Simulation summary

CaGe2O5 (space group P-1) (+1.5% uniaxial strain along [010]) was studied in DFT-PBE, where its V/N equals 11.9 Å³/atom. Experimentally, unstrained CaGe2O5 (P-1) has a volume of 11.35 Å³/atom (diffraction). Within DFT-PBE, zincblende magnesium sulfide is found to have a V/N of 23.1 Å³/atom. Measurements on MgS (Fm-3m) find a volume of 17.61 Å³/atom (diffraction). orthorhombic WTiO₄ (space group No. 65) (uniaxial [010] strain of +0.8%) was studied in DFT-PBE, where its V/N equals 11.1 Å³/atom. Within SevenNet-0 (machine-learned potential), trigonal Sn₂GeSeTe₂ (space group No. 156) is found to have a V/N of 30.2 Å³/atom. Within SCAN, Ni3Pb2S2 (space group R-3m) (-1.5% biaxial strain in the (0001) plane) is found to have a V/N of 17.3 Å³/atom. Experiment gives unstrained Ni3Pb2S2 (R-3m) a volume of 17.51 Å³/atom (diffraction). Within DFT-PBE, La2LuAl3S9 (space group Cmmm) (at 6 GPa) is found to have a V/N of 19.1 Å³/atom. tetragonal Ta₃W₃N₄ (space group No. 99) was studied in optB88-vdW, where its V/N equals 11.8 Å³/atom. rhombohedral PtTe (space group No. 166) (uniaxial [1-100] strain of +1%) was studied in PBE+D3(BJ), where its V/N equals 22.4 Å³/atom. Experimentally, unstrained PtTe (R-3m) has a volume of 22.65 Å³/atom (diffraction). hcp nickel (space group No. 194) was studied in CHGNet 0.3.0 (machine-learned potential), where its V/N equals 10.7 Å³/atom. As measured, Ni (Fm-3m) has a volume of 10.94 Å³/atom (diffraction). Within DFT-PBEsol, orthorhombic Ni₅Al₃ (space group No. 65) (ε_biax = -1% in the (001) plane) is found to have a V/N of 11.2 Å³/atom. Within DFT-PBE, hexagonal NaFeN (space group No. 186) (ε_biax = +1% in the (10-10) plane) is found to have a V/N of 13.1 Å³/atom. rhombohedral ordered In₀.₅Ga₀.₅Se (space group No. 160) was studied in PBE+D3(BJ), where its V/N equals 26.8 Å³/atom. orthorhombic Cu₂NiSn (space group No. 63) (ε_biax = +0.5% in the (001) plane) was studied in DFT-PBE, where its V/N equals 14.1 Å³/atom. As measured, unstrained Cu2NiSn (Fm-3m) has a volume of 13.26 Å³/atom (diffraction). cubic Rb₂AuGaH₆ (space group No. 225) was studied in DFT-PBEsol, where its V/N equals 12.7 Å³/atom. monoclinic GeSi₂O₆ (space group No. 5) (ε_biax = -1.2% in the (001) plane) was studied in rigid-ion Morse (force field), where its V/N equals 13.4 Å³/atom. Within DFT-r2SCAN, tetragonal SnSrTi₂O₆ (space group No. 99) is found to have a V/N of 12.4 Å³/atom.